DFT results

* Sc2TeS [R-3m, rhombohedral]: SevenNet-l3i5 (machine-learned potential) V/N 22 Å³ per atom
* CaCu2In intermetallic [Pmma, orthorhombic]: HSE12s V/N 20 Å³ per atom
* V3W intermetallic [Cmcm, orthorhombic]: r²SCAN+rVV10 V/N 14 Å³ per atom
* SrHg2In2 intermetallic [I4/mmm, tetragonal]: HSE06 hybrid DFT V/N 27 Å³ per atom
* HfCoCuAl intermetallic [Pmm2, orthorhombic]: r2SCAN meta-GGA V/N 14 Å³ per atom
* CaAlSi [Cmcm]: r2SCAN meta-GGA V/N 21 Å³ per atom
* PdGe2 (palladium germanide) [Pnnm, orthorhombic]: GAM V/N 19 Å³ per atom
* Ru2AlSi (ruthenium aluminum silicide) [Fm-3m, cubic], under uniaxial strain of +0.5% in the [110] direction: DFT (PBEsol) V/N 13 Å³ per atom
* TaW3 intermetallic [Immm, orthorhombic], biaxially strained by +2% in the (001) plane: EAM (force field) V/N 17 Å³ per atom
* In3AlAs2Sb2 [Pmm2, orthorhombic], under uniaxial strain of +3% in the [010] direction: DFT (PBEsol) V/N 30 Å³ per atom
* ScPd2Zn3 intermetallic [P6/mmm, hexagonal]: DFT-LDA V/N 15 Å³ per atom
* Ti3TeO5 [P31m, trigonal]: SCAN+rVV10 V/N 17 Å³ per atom
* Ca2SrBr6 [P-62m]: AM05 V/N 28 Å³ per atom
* MgHgO2 (magnesium mercury oxide) [R-3m, rhombohedral], under uniaxial strain of +2.4% in the [0001] direction: DFT (PBEsol) V/N 13 Å³ per atom
* Hf2Pt2ZnHg [C2/m]: TM V/N 18 Å³ per atom
* YC2 [C2/m]: N12 V/N 13 Å³ per atom; vs measured: YC2 (I4/mmm): volume 13.95 Å³/atom (diffraction)
* Ag2FeBr4 (silver iron bromide) [Cmmm, orthorhombic]: SevenNet-0 (machine-learned potential) V/N 27 Å³ per atom
* MgBeZn2S4 (magnesium beryllium zinc sulfide) [P3m1, trigonal]: r²SCAN+D3(BJ) V/N 19 Å³ per atom
* HfSeH2 [R3m]: HSE06 hybrid DFT V/N 12 Å³ per atom
* ZrTaAlC [P63mc]: r²SCAN+SOC V/N 16 Å³ per atom
* Sn3InO (tin indium oxide) [Pm-3m, cubic], biaxially strained by +2% in the (001) plane: HSE06 hybrid DFT V/N 24 Å³ per atom
* CoPtF6 (cobalt platinum fluoride) [R-3, rhombohedral], biaxially strained by -1.6% in the (10-10) plane: r2SCAN meta-GGA V/N 12 Å³ per atom; vs measured: unstrained CoPtF6 (R-3): volume 12.46 Å³/atom (diffraction)
* Ti6Fe4ZnIn intermetallic [I4/mmm, tetragonal]: DFT (PBEsol) V/N 14 Å³ per atom
* ZrSi2Ge3 [P3m1, trigonal]: MS-B86bl (remark: doubtful: the cell isn't fully relaxed) V/N 24 Å³ per atom